Computed values

With r2SCAN+rVV10, we obtain for MoW₃Ta₃LaS₁₄ in P6̄, #174 a magnetic moment of 0.0 μ_B/atom.
With r2SCAN+rVV10, we obtain for Ca₃GeSe₃S in P2₁, #4 a volume of 25 Å³/atom.
With r2SCAN+rVV10, we obtain for OsTe₁₆S₇O₅₆ in Pm, #6 a ΔHf of -1.2 eV per atom.
Calculations on Be₃MgO₄ in Pmn2₁, #31 with a learned potential, on a structure that the potential relaxed and DFT didn't yield a MLIP-relaxed volume (no DFT relaxation) of 7.75 Å³/atom, an E_f (MLIP energy and geometry, not DFT-relaxed) of -3.031 eV per atom and a machine-learned force field energy above the hull of competing phases (MLFF-optimised geometry, not optimised by DFT) of 110 meV/atom.
Calculations on Th₁₃Ni₂O₂₄ in P4/mmm, #123 with DFT-r2SCAN yield a calculated E_gap of 0.0 eV.
Calculations on MgHfGe3O9 in R-3 with DFT-r2SCAN yield a volume of 10 Å³/atom.
Calculations on Ta₃Ca₂N₆ in C2/m, #12 with DFT-r2SCAN yield a volume of 13 Å³/atom.
Calculations on Ir₂LaB₂ in Fddd, #70 with DFT-r2SCAN yield a rigidity modulus of 59 GPa and an E of 161 GPa.
Calculations on La2PtGe in P21/m with DFT-r2SCAN yield a volume of 27 Å³/atom.
Calculations on ST12 germanium with the study of doping limits (r2SCAN, against HSE06's band edges) yield an n-type doping limit (E_CBM − EF) of -0.51 eV, an E_pin(p-type) − E_VBM of -0.33 eV and a doping limit (lesser of n-type and p-type) of -0.51 eV.
With PBEsol ΔSCF, scaled to measurement, we obtain for Ba₄SrH₄(CN₂)₃ in P4/mbm, #127 an estimated energy of the first Ce³⁺ 4f–5d absorption band of 2.07 eV.
Calculations on Mo₆BaO₁₂ in R3̄, #148 with DFT-HSE06 yield a calculated Eg^dir of 2.53 eV.
Calculations on thallium indium sulfide (TlInS₂) in R3̄m, #166 with DFT-HSE06 yield a volume of 24 Å³/atom. As measured, it has a volume of 23.39 Å³/atom (diffraction).
With DFT-r2SCAN, we obtain for Lu2Ti3O7S2 in Cmc21 a stabilization energy due to electron self-trapping of 0.02 eV and a self-trapped electron level depth of 0.52 eV.
With DFT-r2SCAN, we obtain for Al₄MoNbLa in I4̄m2, #119 a magnetic moment of 0.0 μ_B/atom.
With DFT-r2SCAN, we obtain for Ir₇Er₃CaSi₇ in P4/nmm, #129 a volume of 17 Å³/atom.
With DFT-r2SCAN, we obtain for Ni₆ZnO₈ in Fm3̄m, #225 a ΔHf of -1.1 eV per atom.
With DFT-HSE06, we obtain for Ac2Se3 in Pnma a calculated Eg^dir of 1.72 eV.
With r2SCAN+rVV10, we obtain for BaLi₂Si in Pmmn, #59 a density ρ of 3.04 g/cc, an energy relative to competing phases of -21 meV/atom, an E_coh of 2.92 eV per atom and a D(EF) of 0.08 per eV per atom. When it is measured, the density is 2.99 g/cm³ (X-ray density).
Calculations on KMgH₆B in Cmcm, #63 with DFT-r2SCAN yield a magnetic moment of 0.0 μ_B/atom.
Calculations on interstitial Ag in Zn6Ga5SbSe16 in P-4 with r2SCAN+rVV10 yield a relaxation volume Ω_rel of an interstitial silver atom of 29.8 Å³ and a Δμ_tot of the cell upon incorporation of a single Ag atom of 0.86 Bohr magnetons.
With r2SCAN+rVV10, we obtain for Ac₂Pb₂O₇ in Fd3̄m, #227 a magnetic moment of 0.0 μ_B/atom.
With DFT-r2SCAN, we obtain for the (100) surface of HfGa2Al in I4/mmm a surface energy per unit area of 1.5 J m⁻².
Calculations on MgTiN2 in P63/mmc with r2SCAN+rVV10 yield a magnetic moment of 0.0 μ_B/atom.
Calculations on the (001) BeW₃B₃ surface in Cmcm, #63 with DFT-r2SCAN yield a vacuum work function of 4.5 eV.
With DFT-r2SCAN, we obtain for W₃CoN₆ in Cm, #8 a volume of 11 Å³/atom.
With DFT-r2SCAN, we obtain for MgBeHfS4 in Pnma a ΔHf of -1.5 eV per atom.
Calculations on Sc₁₃N₁₅ in P4/nmm, #129 with DFT-r2SCAN yield an elongation of the equilibrium crystal shape of 1 and a Wulff area fraction of the main facet family of 98 %.
With DFT-r2SCAN, we obtain for KHfNbN3 in P4/nmm a volume of 15 Å³/atom.
Calculations on thallium magnesium trifluoride (TlMgF₃) in Fd3̄m, #227 with G₀W₀@r2SCAN yield a calculated G₀W₀ gap of 2.99 eV.
With DFT-HSE06, we obtain for NbGaBa₂O₆ in Fm3̄m, #225 a calculated Eg^dir of 4.83 eV and a bandgap calculated with spin–orbit coupling (SOC) of 4.80 eV.
With r2SCAN+U, we obtain for V₆Sr₉NaO₂₅ in P3, #143 a volume of 16 Å³/atom.